{"formula": "Al2Ag2NiRhTi2", "sg": "P4mm", "xc": "RPA@r2SCAN", "energy relative to the P-4m2 order [meV/atom]": 62.79}
{"formula": "C5H5FBrN", "sg": "P21/m", "xc": "r2SCAN+D3(BJ)", "remark": "doubtful", "hole mass (harmonic mean over directions) [m_e]": 2.466}
{"formula": "MgLi2I4", "sg": "Cmmm", "xc": "r2SCAN", "volume [Å³ per atom]": 31}
{"formula": "BaO6", "sg": "C2/c", "xc": "HSE06", "remark": "doubtful", "calculated band gap [eV]": 1.2}
{"formula": "SnZnSb2", "sg": "I-42d", "case": "+2.4% [110] uniaxial strain", "xc": "HSE06", "volume [Å³ per atom]": 32}
{"formula": "C10H4Cl4N2O2", "sg": "C2/c", "case": "at 3 GPa", "xc": "r2SCAN+D3(BJ)", "lattice constant a [Å]": 17.15, "lattice constant b [Å]": 3.845, "lattice constant c [Å]": 17.03, "density [g/cm³]": 2.142, "mean distance to the nearest neighbour [Å]": 1.345, "shortest distance from C to its first shell of neighbours [Å]": 1.081}
{"formula": "Cd4HgSeTe4", "sg": "Cm", "case": "at a pressure of 4.5 GPa", "xc": "HSE06", "lattice constant a [Å]": 23.14, "lattice constant b [Å]": 4.458, "lattice constant c [Å]": 6.269, "density [g/cm³]": 6.614, "mean distance to the nearest neighbour [Å]": 2.687, "mean distance from the Cd site to its 4 nearest neighbours [Å]": 2.719}
{"formula": "CTe2", "sg": "Cmce", "case": "at a pressure of 4 GPa", "xc": "LDA", "bulk modulus [GPa]": 27}
{"formula": "Co4Ir", "sg": "C2/m", "xc": "PET-OMat-S (machine-learned potential)", "volume [Å³ per atom]": 12}
{"formula": "GeTa4C4Sn", "sg": "I-4", "xc": "HSE06", "calculated band gap [eV]": 0.0}
{"formula": "Zn3Ni", "sg": "I4/mmm", "case": "with the lattice vectors of NiAu3", "xc": "revTPSS", "remark": "doubtful: the average over energy may be far from the value at the Fermi level itself, and can even change the other way", "density of states within about 0.2 eV of the Fermi level [states/eV per atom]": 0.424}
{"formula": "Ga2Co2Yb", "sg": "I4/mmm", "case": "-2% equibiaxial strain in (001)", "xc": "r2SCAN", "density [g/cm³]": 9.150, "mean distance to the nearest neighbour [Å]": 2.467, "shortest distance from Co to its first shell of neighbours [Å]": 2.315, "longest distance from Co to its first shell of neighbours [Å]": 2.315}
{"formula": "Mn2TmGe2", "sg": "I4/mmm", "case": "+3% equibiaxial strain in (110)", "xc": "rMS-RPBEl", "density of states within about 0.2 eV of the Fermi level [states/eV per atom]": 1.325, "spin polarisation near the Fermi level [%]": -76.65, "largest spin moment on one atom [μB]": 2.475, "lab value": "unstrained Mn2TmGe2 (I4/mmm): ordered moment = 6.63 μB (polycrystal, for Tm, 2 K, neutron powder diffraction)"}
{"formula": "Mg7CdS6Se2", "sg": "P3m1", "xc": "PBEsol", "bulk modulus [GPa]": 56}
{"formula": "IrLaSbO6", "sg": "P-31m", "xc": "r2SCAN", "volume [Å³ per atom]": 14}
{"formula": "NiPt6Ru", "sg": "P4/mmm", "case": "with the lattice vectors of RuIr6Ni", "xc": "r2SCAN", "bulk modulus [GPa]": 327}
{"formula": "SrCs2Te2", "sg": "Ibam", "xc": "PBEsol", "formation energy [eV per atom]": -1.2}
{"formula": "Nb7C2N5", "sg": "Immm", "case": "-2% equibiaxial strain in (010)", "xc": "r2SCAN", "lattice constant a [Å]": 3.060, "lattice constant b [Å]": 4.444, "lattice constant c [Å]": 21.78, "density [g/cm³]": 8.345, "mean distance to the nearest neighbour [Å]": 2.168, "shortest distance from N to its first shell of neighbours [Å]": 2.163}
{"formula": "Co2Ta", "sg": "Fd-3m", "case": "under biaxial strain of +1.5% in the (001) plane, other dimensions fixed", "xc": "HSE06", "calculated band gap [eV]": 0.0}
{"formula": "Ni3Si", "sg": "Pm-3m", "case": "+1% biaxial strain in the (110) plane", "xc": "AM05", "density of states within about 0.2 eV of the Fermi level [states/eV per atom]": 0.568, "mean Fermi velocity [10⁵ m/s]": 1.476, "energy relative to the unstrained cell [meV/atom]": 3.028, "mean in-plane stress, positive in tension [GPa]": 4.522}
{"formula": "Hg2BeMgTe4", "sg": "P3m1", "xc": "AM05", "formation energy [eV per atom]": -0.3}
{"formula": "ordered HgS0.5Se0.5", "sg": "R3m", "case": "R3m chemical order, 38% hetero-pairs", "xc": "PET-OMat-S (machine-learned potential)", "energy relative to the R3m order with 25% unlike pairs [meV/atom]": -0.098}
{"formula": "KZnBi", "sg": "P4/nmm", "xc": "r2SCAN", "formation energy [eV per atom]": -0.4}
{"formula": "GaCdSbSe", "sg": "R3m", "xc": "r2SCAN", "electron effective mass [electron masses]": 0.05}
{"formula": "WSb2", "sg": "Pa-3", "xc": "r2SCAN", "formation energy [eV per atom]": 0.8}
{"formula": "ZnBe4Te5", "sg": "R-3m", "xc": "r2SCAN", "volume [Å³ per atom]": 20}
{"formula": "NpP", "sg": "P-6m2", "xc": "PBEsol", "density [g/cm³]": 10.52, "mean distance to the nearest neighbour [Å]": 2.787, "lattice constant a [Å]": 3.685, "lattice constant c [Å]": 3.599, "shortest distance from Np to another atom [Å]": 2.787}
{"formula": "Cr2O", "sg": "Pbcn", "xc": "PBEsol", "volume [Å³ per atom]": 9}
{"formula": "Hg7MgS4Se4", "sg": "P3m1", "case": "+1.2% equibiaxial strain in (11-20)", "xc": "PBEsol", "calculated band gap [eV]": 0.0}
{"formula": "fct PtCo", "case": "-0.75% equibiaxial strain in (001)", "xc": "PET-OMat-S (machine-learned potential)", "volume [Å³ per atom]": 13, "lab value": "unstrained PtCo (P4/mmm): volume = 13.34 Å³/atom (diffraction)"}
{"formula": "Pb2SnZnSe4", "sg": "Pm", "xc": "HSE06", "calculated band gap [eV]": 1.7}
{"formula": "HfTiIr4Zn2", "sg": "P4/mmm", "case": "P4/mmm order with 100% unlike pairs", "xc": "optB88-vdW", "density of states within about 0.4 eV of the Fermi level [states/eV per atom]": 0.243}